First-principles data

| formula | symmetry | case | measured | method | remark | result |
|---|---|---|---|---|---|---|
| MoTiZr2S8 | P2/m, #10 | -2% strain applied along the [100] axis | - | DFT-LDA | - | density of states within about 0.4 eV of the Fermi level 0.398 states/eV per atom |
| tetragonal ZrO2 | - | - | volume 11.16 Å³/atom (diffraction) | PET-MAD-S 1.6 (machine-learned potential) | - | volume 11.3 Å³/atom |
| hcp Cd | P63/mmc, #194 | -2% (0001) biaxial strain | - | DFT (PBE) | doubtful | energy relative to the unstrained cell 9.599 meV/atom |
| TaSF2 | P4/mmm, #123 | - | - | PET-MAD-S 1.6 (machine-learned potential) | - | elastic constant C44 27.30 GPa; Poisson's ratio (Hill average) 0.328; longitudinal speed of sound in a polycrystal 5.597 km/s; transverse speed of sound in a polycrystal 2.829 km/s; elastic Debye temperature 351.9 K |
| Al5Cu3 | Pm, #6 | -3.6% (001) biaxial strain | - | DFT (PBE) | - | longest distance from Al to its first shell of neighbours 3.171 Å; strain normal to the (001) plane 5.213 % |
| ZrSeTe | - | two-dimensional (2D) nanosheet | - | PET-MAD-S 1.6 (machine-learned potential) | - | mean in-plane Young's modulus of the sheet 38.76 N/m |
| Cd2Hg2O3Te | P4/mmm, #123 | - | - | DFT (PBEsol) | - | energy of formation -0.32 eV/atom |
| B2 ZnAu | Pm-3m, #221 | - | - | AM05 | - | density of states within about 0.2 eV of the Fermi level 0.232 states/eV per atom; mean Fermi velocity 14.85 10⁵ m/s |
| Mo | Im-3m, #229 | - | shear modulus 117 GPa (297 K), Young's modulus 317 GPa (polycrystal, as-rolled), C11 463.7 GPa (bcc, 298 K), C12 176 GPa (bcc, single crystal, 298 K) | DFT-LDA | - | density of states within about 0.2 eV of the Fermi level 0.622 states/eV per atom; mean Fermi velocity 8.179 10⁵ m/s; shear modulus (Hill average) 134.0 GPa; Young's modulus (Hill average) 349.4 GPa; elastic constant C11 521.4 GPa; elastic constant C12 185.3 GPa |
| Pb3Ge5 | P3m1, #156 | - | - | PET-OMat-S (machine-learned potential) | - | lowest optical phonon at the zone centre (negative if imaginary) 18.05 cm⁻¹ |
| rock-salt AgCl | Fm-3m | - | band gap 3.2 eV (298 K) | GW (G0W0@PBE) | - | theoretical band gap 2.14 eV |
| rock-salt SnSb | - | - | volume 28.79 Å³/atom (diffraction) | vdW-DF-C09 | - | volume 29.0 Å³/atom |
| AlIn2ScO6 | Cm, #8 | - | - | MACE-MPA-0 (machine-learned potential) | - | shear modulus (Hill average) 45.97 GPa; Young's modulus (Hill average) 122.3 GPa; Poisson's ratio (Hill average) 0.330; longitudinal speed of sound in a polycrystal 5.993 km/s; transverse speed of sound in a polycrystal 3.017 km/s; elastic Debye temperature 427.6 K |
| ScInO3 | P63/mmc, #194 | - | - | DFT (PBE) | - | lattice constant a 3.457 Å; lattice constant c 12.69 Å; density 5.254 g/cm³; mean distance to the nearest neighbour 2.101 Å |
| Hf3SiO8 | Cmmm, #65 | Pmmn ordering | - | SevenNet-0 (machine-learned potential) | - | energy relative to the Immm order -6.390 meV/atom |
| Ta2ZrC3 | C2/c, #15 | - | - | DFT-LDA | - | energy of formation -0.85 eV/atom |